GGA-PBE predicts that trigonal PtBi2 [P31m] (ε_biax = -4.5% in the (0001) plane, all other strains zero) has an average DOS within approximately ±0.2 eV of the Fermi level of 0.336 states/eV per atom.

PET-MAD-S 1.6 (machine-learned potential) predicts that TiRuIrAl [P4mm] has a ΔEf of -0.99 eV atom⁻¹.

LDA gives ScBi2SbTe6 [R3m] (ε_biax = +1.2% in the (0001) plane) a hole effective mass mh* harmonically averaged over directions of 0.119 m_0.

GGA-PBEsol gives cubic LaAlO3 (ε_biax = +3% in the (110) plane) a strain-induced change in total energy of 24.90 meV per atom and a mean biaxial stress (tension positive) of 12.06 GPa.

r²SCAN gives CuInS2 [P3m1] a volume of 21.3 Å3/atom. Experiment gives CuInS2 (I-42d) a volume of 21.22 Å³/atom (diffraction).

PET-OMAD-S (machine-learned potential) gives ordered Si0.5Ge0.125Sn0.375 [Cmm2] (remark: without LO-TO splitting) a highest-frequency Γ mode without LO–TO splitting of 430 1/cm.

GGA-PBEsol gives GeSi2O6 [C2] (ε_biax = -0.5% in the (001) plane) a conduction-band effective mass of 0.52 m_0.

GGA-PBEsol gives BP [P-6m2] (remark: doubtful: it includes the strain energy of another functional's geometry) an E − E(P63/mmc) of 2.62 meV per atom.